Simulation summary

formula; space group; case; observed; method; remark; result
Na2AgZrO4; C2/m; -; -; r²SCAN; -; calculated direct gap Eg^dir 1.01 eV
LuY(BO3)2; P2_1/c; -; -; GGA-PBE; -; total magnetic moment per atom 0.0 μB/atom
CaAlH5; C2/c; -; CaAlH5 (P21/c): volume 10.15 Å³/atom (diffraction); GGA-PBE; -; volume 12 Å3/atom
Ba3Rh9Zn2In4; Cmmm; -; -; r²SCAN; -; "ρ_calc 8.82 g/cm3; energy above the convex hull of competing phases -2 meV atom⁻¹; E_coh 4.17 eV atom⁻¹; total DOS at the Fermi energy 0.50 per eV per atom"
Ag2BaSe2; P-3m1; -; -; GGA-PBE; -; E_form -0.9 eV atom⁻¹
CsLiAu2; I-4m2; -; -; GGA-PBE; -; volume 31 Å3/atom
K3As7; P2_1/m; -; -; r2SCAN+rVV10; -; volume 31 Å3/atom
ReNi2; P6_3/mmc; -; -; r²SCAN; -; compression modulus 306 GPa
CrGeO4; I4_1md; -; -; r2SCAN+U; -; "ρ_calc 5.56 g/cm3; total DOS at the Fermi energy 0.039 per eV per atom"
CaPt(CN)2; Amm2; -; -; r²SCAN; -; E_form -0.4 eV atom⁻¹
OsSbSe; P2_1/c; -; density 10.89 g/cm³ (arsenopyrite type, 298 K, X-ray density); r²SCAN; -; "ρ_calc 10.74 g/cm3; energy above the convex hull of competing phases -71 meV atom⁻¹; E_coh 4.64 eV atom⁻¹"
(ClO2)ClO4; Cc; -; -; r2SCAN+D4; -; calculated direct gap Eg^dir 1.59 eV
GdOsGa3; Pm-3m; -; -; r²SCAN; -; compression modulus 129 GPa
Rb2P2S6; Immm; -; -; HSE; -; calculated band gap 2.7 eV
NaSbN2; R-3m; -; -; r²SCAN; -; "modulus of rigidity (G) 81.5 GPa; elastic modulus (E) 198 GPa"
K2ZrWN4; I-4; -; -; r²SCAN; -; E_form -1.0 eV atom⁻¹
KYb3N; P63/mmc; -; -; r²SCAN; -; "maximum local magnetic moment 0.04 μ_B; magnetisation μ0M 0.01 T; absolute DOS spin polarization at EF 11 %; ferromagnetic stabilization energy relative to the lowest competing magnetic order 2 meV per magnetic atom"
CsNiI3; P6_3/mmc; -; -; r2SCAN+rVV10; -; "maximum local magnetic moment 1.36 μ_B; magnetisation μ0M 0.00 T; ferromagnetic stabilization energy relative to the lowest competing magnetic order -137 meV per magnetic atom"
V3ReOs4Si; R-3; -; -; r²SCAN; -; E_form -0.3 eV atom⁻¹
Ra2FeTaO6; P4/mmm; -; -; PBE+U; -; "maximum local magnetic moment 3.67 μ_B; magnetisation μ0M 0.00 T; ferromagnetic stabilization energy relative to the lowest competing magnetic order -307 meV per magnetic atom"
V8O; P4_2/mnm; -; -; PBEsol+DMFT at 600 K with a fixed double counting; -; spectral weight on magnetic ions normalised to the total at the poorer edge of the DMFT energy gap, assigned 0 if there is no gap or a broad band sets it 0.0 %
RbGaH2; I4_1/amd; -; -; HSE; -; calculated band gap 0.9 eV
CsKSn2; P4_2/n; -; -; r²SCAN; -; total magnetic moment per atom 0.0 μB/atom
SrCaSi; Pnma; gap: HSE06, wavelength: 589, thickness: 500; -; r2SCAN with independent particles and HSE06's gap, where absorption reaches 1 per μm; -; E(α = 1 μm⁻¹) 0.90 eV
ScMnGe; P4/nmm; -; -; r²SCAN; -; "maximum local magnetic moment 3.49 μ_B; magnetisation μ0M 0.00 T; absolute DOS spin polarization at EF 0.0 %; ferromagnetic stabilization energy relative to the lowest competing magnetic order -23.5 meV per magnetic atom"
MgRh3H; Pm-3m; -; -; r²SCAN; -; volume 12 Å3/atom
K2La2ZnS5; P3m1; -; -; r2SCAN+rVV10; -; volume 27 Å3/atom
CuSe2Cl; P2_1; -; CuSe2Cl (P21/c): band gap 1.45 eV; r2SCAN+rVV10; -; calculated direct gap Eg^dir 1.12 eV
NaMgSb; P4/nmm; -; -; r²SCAN; -; "modulus of rigidity (G) 18 GPa; elastic modulus (E) 45 GPa"
NaLiGeS3; P3_1; -; -; HSE; -; calculated direct gap Eg^dir 3.41 eV
CsRbCa2F6; Fm-3m; -; -; r2SCAN0; -; total magnetic moment per atom 0.0 μB/atom
DyAl3Ge3; R3; -; -; r²SCAN; 4f moments left out; total magnetic moment per atom 0.0 μB/atom